Calculated properties

PBEsol predicts that C2 Ge2 Si3 Sn1 (Pmm2) (biaxially strained by -1.2% in the (100) plane) has an average volume per atom of 16.0 Å³ per atom.
MS2 gives vanadium monoselenide (P6₃/mmc) (remark: not the ground state) a magnetic moment of 1.37 Bohr magnetons per atom.
PBE+D3(BJ) gives AlBNP (P-6m2) a calculated energy band gap of 0.15 eV.
r2SCAN predicts that diamond-cubic Ge (Fd-3m) has a ν_H of 0.196, a calculated Vickers hardness (empirical relation) of 8.169 GPa, a polycrystalline longitudinal sound velocity of 5.210 km s⁻¹, a transverse sound velocity v_t of the polycrystalline aggregate of 3.203 km s⁻¹ and an elastic Debye temperature θ_D of 370.7 K. Measurements on it find a Poisson's ratio of 0.273 (300 K), a Knoop hardness of 7.65 GPa, a longitudinal speed of sound of 5400 m/s, or 5.4 km/s, a transverse speed of sound of 3.1 km/s (293 K) and a Debye temperature of 370 K (diamond structure, approximate value).
PBE predicts that ordered Mg₀.₄Hg₀.₆Te (Imm2) has a calculated direct band gap of 0.175 eV.
LDA predicts that ordered Sn₀.₄Si₀.₁Ge₀.₅ (Imm2) ((001) biaxial strain, ε_∥ = +3%, ε_⊥ = 0) has a calculated energy band gap of 0.00 eV.
PET-MAD-S 1.6 (machine-learned potential) gives B1 In1 N2 (R3m) (remark: without LO-TO splitting) a highest Γ-point phonon frequency of 1166 cm-1.
PBE gives Ge1 O4 Ti1 (P4̄2₁m) (biaxially strained by -1.5% in the (001) plane) an average volume per atom of 10.0 Å³ per atom.